Benchmark for Zr2Ni21B6 (Fm-3m)

### Lattice constant a
| source | value | notes |
|---|---|---|
| DFT (PBE) | 10.58 Å | calculated |
| lab | 10.628 Å | diffraction |

### Volume
| source | value | notes |
|---|---|---|
| r2SCAN meta-GGA | 9.97 Å³/atom | calculated |
| DFT (PBE) | 10.2 Å³/atom | calculated |
| lab | 10.35 Å³/atom | diffraction |